Relaxed structures from a DFT study of interstitial Ag in Ta3N5 (Cmcm)

They can include metastable forms and reference structures, such as a clean host or a free molecule. Learned potentials proposed many of the starting structures, and made any amorphous part.

A periodic cell (AgN50Ta30, charge +2, net moment 1 μB), relaxed in HSE06 with forces of up to 0.19 eV/Å left:
81
Lattice="0 -10.2616 0 0 0 10.2984 -9.6807 -5.1308 0" pbc="T T T"
Ta -7.736 -11.626 0.627
Ta -3.895 -11.605 0.609
Ta -9.678 -6.491 0.586
Ta -5.782 -6.476 0.607
Ta -1.94 -6.494 0.627
N -5.818 -12.228 0.761
N -7.738 -7.079 0.773
N -3.863 -7.095 0.765
N -0.001 -7.115 0.782
N -1.944 -1.948 0.771
N -7.763 -9.761 1.229
N -3.883 -9.761 1.218
N -0.002 -9.787 1.23
N -5.799 -4.633 1.217
N -1.915 -4.63 1.23
Ta -7.668 -8.181 2.534
Ta -2.026 -3.048 2.53
N -7.745 -12.703 2.592
Ta -3.865 -8.254 2.574
Ta -0.01 -8.271 2.558
N -1.94 -7.572 2.596
N -5.774 -7.524 2.574
Ta -5.834 -3.124 2.572
N -0.002 -2.516 2.595
N -3.912 -2.391 2.57
Ag -0.004 -4.881 3.426
N -7.593 -9.783 3.916
N -3.864 -9.771 3.946
N -2.091 -4.653 3.917
N -5.815 -4.64 3.945
N -9.679 -14.875 3.982
N 0 -6.989 4.346
N -5.783 -12.254 4.405
N -7.75 -7.107 4.373
N -3.903 -7.121 4.408
N -1.938 -1.98 4.371
Ta -3.861 -11.614 4.543
Ta -5.821 -6.482 4.548
Ta -0.001 -1.364 4.534
Ta -7.67 -11.672 4.588
Ta -2.011 -6.542 4.588
Ta -7.72 -8.863 5.816
Ta -3.878 -8.888 5.785
Ta 0 -8.913 5.825
Ta -5.805 -3.758 5.781
Ta -1.962 -3.733 5.816
N -7.75 -13.39 5.917
N -9.677 -8.258 5.908
N -5.804 -8.279 5.934
N -1.923 -8.259 5.914
N -3.872 -3.149 5.933
N -7.743 -10.722 6.38
N -3.861 -10.737 6.374
N -5.82 -5.605 6.377
N -1.935 -5.593 6.381
N -0.004 -0.478 6.387
N -9.679 -12.95 7.739
N -5.811 -12.939 7.729
Ta -3.874 -12.257 7.74
N -7.744 -7.828 7.723
N -3.865 -7.809 7.727
Ta -9.671 -7.146 7.741
Ta -5.788 -7.127 7.741
Ta -1.925 -7.122 7.749
N -1.934 -2.7 7.725
Ta -7.734 -12.253 7.751
N -7.737 -10.727 9.097
N -3.882 -10.724 9.079
N -5.797 -5.593 9.081
N -1.945 -5.597 9.098
N 0.001 -0.476 9.085
N -7.751 -13.396 9.543
N -5.808 -8.265 9.54
N -1.931 -8.265 9.543
N -3.873 -3.132 9.542
N 0 -3.139 9.542
Ta -7.741 -8.877 9.686
Ta -3.874 -8.871 9.682
Ta -0.003 -8.871 9.691
Ta -5.812 -3.738 9.681
Ta -1.946 -3.746 9.684

A periodic cell (AgN50Ta30, charge +2, net moment 1 μB), relaxed in DD-RSH-CAM with forces of up to 0.18 eV/Å left:
81
Lattice="0 -10.2616 0 0 0 10.2984 -9.6807 -5.1308 0" pbc="T T T"
Ta -7.735 -11.627 0.628
Ta -3.895 -11.605 0.61
Ta -9.678 -6.491 0.587
Ta -5.781 -6.476 0.608
Ta -1.94 -6.494 0.629
N -5.818 -12.229 0.763
N -7.738 -7.079 0.775
N -3.863 -7.096 0.766
N -0.001 -7.116 0.784
N -1.944 -1.949 0.773
N -7.761 -9.762 1.228
N -3.883 -9.762 1.218
N -0.002 -9.787 1.23
N -5.8 -4.634 1.217
N -1.917 -4.631 1.23
Ta -7.667 -8.183 2.534
Ta -2.028 -3.05 2.53
N -7.746 -12.705 2.592
Ta -3.865 -8.257 2.575
Ta -0.01 -8.273 2.56
N -1.94 -7.574 2.596
N -5.773 -7.526 2.574
Ta -5.835 -3.127 2.573
N -0.002 -2.514 2.594
N -3.913 -2.393 2.57
Ag -0.004 -4.884 3.409
N -7.585 -9.784 3.917
N -3.864 -9.772 3.946
N -2.099 -4.654 3.919
N -5.814 -4.641 3.946
N -9.678 -14.876 3.984
N 0 -6.994 4.347
N -5.784 -12.255 4.404
N -7.75 -7.107 4.372
N -3.902 -7.121 4.407
N -1.938 -1.981 4.37
Ta -3.861 -11.614 4.543
Ta -5.82 -6.482 4.548
Ta -0.001 -1.366 4.531
Ta -7.67 -11.671 4.587
Ta -2.01 -6.541 4.588
Ta -7.72 -8.863 5.815
Ta -3.878 -8.888 5.787
Ta 0 -8.914 5.828
Ta -5.805 -3.758 5.782
Ta -1.963 -3.733 5.816
N -7.75 -13.389 5.918
N -9.677 -8.258 5.908
N -5.803 -8.278 5.935
N -1.923 -8.258 5.916
N -3.872 -3.148 5.934
N -7.743 -10.721 6.38
N -3.862 -10.736 6.374
N -5.82 -5.604 6.376
N -1.935 -5.592 6.381
N -0.004 -0.478 6.386
N -9.678 -12.948 7.74
N -5.811 -12.937 7.729
Ta -3.873 -12.254 7.74
N -7.744 -7.826 7.722
N -3.865 -7.807 7.728
Ta -9.671 -7.144 7.74
Ta -5.788 -7.124 7.742
Ta -1.925 -7.119 7.75
N -1.934 -2.699 7.724
Ta -7.734 -12.25 7.751
N -7.737 -10.726 9.098
N -3.882 -10.723 9.08
N -5.797 -5.592 9.081
N -1.945 -5.596 9.099
N 0.001 -0.475 9.086
N -7.751 -13.396 9.541
N -5.808 -8.264 9.538
N -1.931 -8.264 9.542
N -3.873 -3.131 9.541
N 0 -3.138 9.54
Ta -7.741 -8.876 9.684
Ta -3.874 -8.871 9.681
Ta -0.004 -8.87 9.691
Ta -5.812 -3.738 9.68
Ta -1.946 -3.746 9.683
